{"formula": "rhombohedral nickel(II) sulfide", "lab value": "a = 9.612 Å (millerite)", "xc": "rev-vdW-DF2", "unit-cell parameter a [Å]": 9.519, "unit-cell parameter c [Å]": 3.138}
{"formula": "BiMn2O5", "sg": "Pbam", "lab value": "a = 7.54, b = 8.534, c = 5.766 Å (diffraction, on the paper's own axes)", "xc": "RPBE", "unit-cell parameter a [Å]": 7.749, "unit-cell parameter b [Å]": 8.663, "unit-cell parameter c [Å]": 5.828}
{"formula": "K3B6O10Br", "sg": "R3m, rhombohedral", "lab value": "a = 10.115, c = 8.859 Å (293 K, diffraction)", "xc": "BLYP", "unit-cell parameter a [Å]": 10.264, "unit-cell parameter c [Å]": 9.193}
{"formula": "EuIn2As2", "sg": "P63/mmc", "lab value": "a = 4.207, c = 17.849 Å (hexagonal, single crystal, 150 K, single-crystal X-ray diffraction)", "xc": "DFT-PBE", "unit-cell parameter a [Å]": 4.282, "unit-cell parameter c [Å]": 17.959}
{"formula": "BaLa2In2S7", "sg": "Pbam, orthorhombic", "xc": "r²SCAN+rVV10", "unit-cell parameter a [Å]": 11.597, "unit-cell parameter b [Å]": 12.413, "unit-cell parameter c [Å]": 4.077}
{"formula": "Cs2HgSn3Se8", "sg": "P2_12_12_1, orthorhombic", "lab value": "a = 7.92, b = 12.666, c = 18.538 Å (293 K, diffraction, on the paper's own axes)", "xc": "DFT-PBE", "unit-cell parameter a [Å]": 8.173, "unit-cell parameter b [Å]": 13.633, "unit-cell parameter c [Å]": 18.989}
{"formula": "LaNi12B6", "sg": "Cmc2_1, orthorhombic", "lab value": "a = 9.598, b = 7.414, c = 11.075 Å (diffraction, on the paper's own axes)", "xc": "DFT-PBEsol", "unit-cell parameter a [Å]": 9.503, "unit-cell parameter b [Å]": 7.324, "unit-cell parameter c [Å]": 10.952}
{"formula": "vacancy-ordered double perovskite rubidium hexabromotellurate", "lab value": "a = 10.774 Å (synchrotron powder X-ray diffraction)", "xc": "rVV10", "unit-cell parameter a [Å]": 10.764}
{"formula": "rutile zinc fluoride", "sg": "P4_2/mnm, tetragonal", "lab value": "a = 4.703, c = 3.134 Å (296 K)", "xc": "AM05", "unit-cell parameter a [Å]": 4.743, "unit-cell parameter c [Å]": 3.134}
{"formula": "L12 FeNi3", "sg": "Pm-3m", "lab value": "a = 3.545 Å (AuCu3 I type (L1_2))", "xc": "AM05", "unit-cell parameter a [Å]": 3.486}
{"formula": "Pb3BiV3O12", "sg": "Cc", "xc": "vdW-DF2", "unit-cell parameter a [Å]": 11.108, "unit-cell parameter b [Å]": 15.710, "unit-cell parameter c [Å]": 9.608, "lattice parameter β [°]": 125.30}
{"formula": "cubic Laves phase LuAl2", "sg": "Fd-3m, cubic", "lab value": "a = 7.744 Å (powder XRD)", "xc": "DFT-PBEsol", "unit-cell parameter a [Å]": 7.680}
{"formula": "alpha-scandium", "lab value": "a = 3.309, c = 5.255 Å (hcp)", "xc": "r²SCANh", "unit-cell parameter a [Å]": 3.286, "unit-cell parameter c [Å]": 5.349}
{"formula": "Mn3Si (trimanganese silicide)", "sg": "Fm-3m, cubic", "lab value": "a = 5.726 Å (DO3, powder, X-ray diffraction)", "xc": "MS2", "unit-cell parameter a [Å]": 5.577}
{"formula": "Sr2Bi2O5", "sg": "Pnma, orthorhombic", "lab value": "a = 14.293, b = 6.172, c = 7.651 Å (XRD, on the paper's own axes)", "xc": "RPBE", "remark": "it relaxed far from the starting structure", "unit-cell parameter a [Å]": 18.920, "unit-cell parameter b [Å]": 6.200, "unit-cell parameter c [Å]": 7.876}
{"formula": "zinc-blende beryllium sulfide", "sg": "F-43m, cubic", "lab value": "a = 4.87 Å (ZnS type)", "xc": "PBE+D3", "unit-cell parameter a [Å]": 4.816}
{"formula": "C15 ErPt2", "lab value": "a = 7.575 Å (diffraction)", "xc": "LAK", "unit-cell parameter a [Å]": 7.686}
{"formula": "La10OSe14", "sg": "I4_1/acd, tetragonal", "lab value": "a = 15.92, c = 21.065 Å (293 K, diffraction)", "xc": "rVV10", "unit-cell parameter a [Å]": 16.116, "unit-cell parameter c [Å]": 21.358}
{"formula": "monoclinic gallium(III) sulfide", "lab value": "a = 11.127, b = 6.412, c = 7.038 Å (monoclinic alpha'-Ga2S3, 300 K, powder XRD, on the paper's own axes)", "xc": "r²SCAN+D4", "unit-cell parameter a [Å]": 11.141, "unit-cell parameter b [Å]": 6.404, "unit-cell parameter c [Å]": 7.026, "lattice parameter β [°]": 121.06}
{"formula": "NdN", "sg": "Fm-3m", "lab value": "a = 5.132 Å (diffraction)", "xc": "vdW-DF-cx", "unit-cell parameter a [Å]": 5.120}
{"formula": "MoSi2-type Hf2Cu", "lab value": "a = 3.17, c = 11.133 Å (diffraction)", "xc": "r²SCAN+D4", "unit-cell parameter a [Å]": 3.153, "unit-cell parameter c [Å]": 11.123}
{"formula": "B11 TiAu", "sg": "P4/nmm", "lab value": "a = 3.33 Å (TiCu type (B11), room-temperature phase)", "xc": "DFT-PBEsol", "unit-cell parameter a [Å]": 3.307, "unit-cell parameter c [Å]": 6.007}
{"formula": "marcasite-type RuSb2", "sg": "Pnnm", "lab value": "a = 5.951, b = 6.674, c = 3.179 Å (X-ray diffraction, on the paper's own axes)", "xc": "r²SCAN-L", "unit-cell parameter a [Å]": 6.006, "unit-cell parameter b [Å]": 6.752, "unit-cell parameter c [Å]": 3.233}
{"formula": "neodymium orthoferrite perovskite", "lab value": "a = 5.589, b = 7.762, c = 5.449 Å (293 K, diffraction, on the paper's own axes)", "xc": "revPBE+D3", "unit-cell parameter a [Å]": 5.661, "unit-cell parameter b [Å]": 7.768, "unit-cell parameter c [Å]": 5.440}
{"formula": "ZnSnSb2", "sg": "I-42d", "lab value": "a = 6.273, c = 12.546 Å (chalcopyrite, 298 K)", "xc": "DFT (LDA)", "unit-cell parameter a [Å]": 6.209, "unit-cell parameter c [Å]": 12.484}
{"formula": "LiOH (lithium hydroxide)", "sg": "P4/nmm, tetragonal", "lab value": "a = 3.546, c = 4.334 Å (red PbO type)", "xc": "RPBE", "remark": "it relaxed far from the starting structure", "unit-cell parameter a [Å]": 3.653, "unit-cell parameter c [Å]": 5.358}
{"formula": "α-manganese arsenide", "lab value": "a = 3.71, c = 5.691 Å (NiAs type, 293 K)", "xc": "r²SCAN+D3", "unit-cell parameter a [Å]": 3.724, "unit-cell parameter c [Å]": 5.656}
{"formula": "monoclinic germanium phosphide", "lab value": "a = 15.195, b = 3.634, c = 9.194 Å (single crystal, single-crystal X-ray diffraction, on the paper's own axes)", "xc": "LAK", "unit-cell parameter a [Å]": 16.561, "unit-cell parameter b [Å]": 3.683, "unit-cell parameter c [Å]": 9.778, "lattice parameter β [°]": 106.74}
{"formula": "stannite copper cadmium tin selenide", "lab value": "a = 5.826 Å (tetragonal)", "xc": "HSEsol", "unit-cell parameter a [Å]": 5.806, "unit-cell parameter c [Å]": 11.348}
{"formula": "β-Bi2Mo2O9", "xc": "revTPSS", "unit-cell parameter a [Å]": 11.879, "unit-cell parameter b [Å]": 10.860, "unit-cell parameter c [Å]": 16.827, "lattice parameter β [°]": 134.51}
{"formula": "AgInTe2", "sg": "I-42d", "lab value": "a = 6.42, c = 12.59 Å (chalcopyrite, 298 K)", "xc": "RPBE", "unit-cell parameter a [Å]": 6.678, "unit-cell parameter c [Å]": 13.167}
{"formula": "CrB-type scandium monosilicide", "lab value": "a = 3.988, b = 9.882, c = 3.659 Å (powder, experimental cell quoted from ICSD 42946, on the paper's own axes)", "xc": "DFT-r2SCAN", "unit-cell parameter a [Å]": 3.993, "unit-cell parameter b [Å]": 9.890, "unit-cell parameter c [Å]": 3.662}